Calculated properties

## Mg4SeTe3 (space group P3m1), +0.5% biaxial strain in the (0001) plane
PBE results
unit-cell edge length a: 4.542 Å
cell length c: 14.62 Å
crystal density: 3.555 g/cm³
mean distance to the closest neighbouring atom: 2.732 Å
smallest first-neighbour distance of selenium: 2.589 Å
d_max from Se to its first coordination shell: 2.700 Å

## Cd₆Hg₂S₃Se₅ (space group R3m)
PET-OMAD-S (machine-learned potential) results
minimum optical phonon frequency ω_min at the Γ point (imaginary modes negative): -79.52 cm⁻¹

## CrTaO₄ (space group Cmmm)
PBEsol results
largest atomic spin magnetic moment: 2.661 μB

## CoSi (space group Pnma)
r²SCAN results
N(EF): 0.547 states/eV per atom

## CsCr2O6 (space group Fd-3m)
PET-OMat-S (machine-learned potential) results
minimum optical phonon frequency ω_min at the Γ point (imaginary modes negative): -415.4 cm⁻¹

## In₃NPAs (space group P3m1)
PET-MAD-S 1.6 (machine-learned potential) results
formation energy per atom: -0.11 eV atom⁻¹

## cooperite (PtS), +1% (001) biaxial strain
SevenNet-0 (machine-learned potential) results
minimum optical phonon frequency ω_min at the Γ point (imaginary modes negative): 70.91 cm⁻¹

## MoN (space group P6₃/mmc), -1% (0001) biaxial strain
PBE results
average volume per atom: 9.9 Å³ per atom
lab value: unstrained MoN (P63mc): volume 10.01 Å³/atom (diffraction)

## beta-quartz SiO₂, +1% [0001] uniaxial strain
PBE results
calculated smallest valence-to-conduction band gap at the same k-point: 5.698 eV
lab value: unstrained SiO2 (P42/mnm): optical gap 8.75 eV (single crystal, 290 K, optical absorption threshold)

## YLuAl₂O₆ (space group P3̄m1)
PBE results
calculated electronic band gap: 3.67 eV

## Ni2PI (space group P-6m2)
PET-OMat-S (machine-learned potential) results
elastic constant C44: 5.30 GPa

## 1T-NbSe₂, -1% (0001) biaxial strain
GFN1-xTB (tight binding) results
N(E) within ~0.2 eV of EF: 1.181 states/eV per atom
average Fermi velocity: 2.181 10⁵ m/s
energy relative to the unstrained structure: 0.767 meV atom⁻¹
mean in-plane stress (negative in compression): -0.913 GPa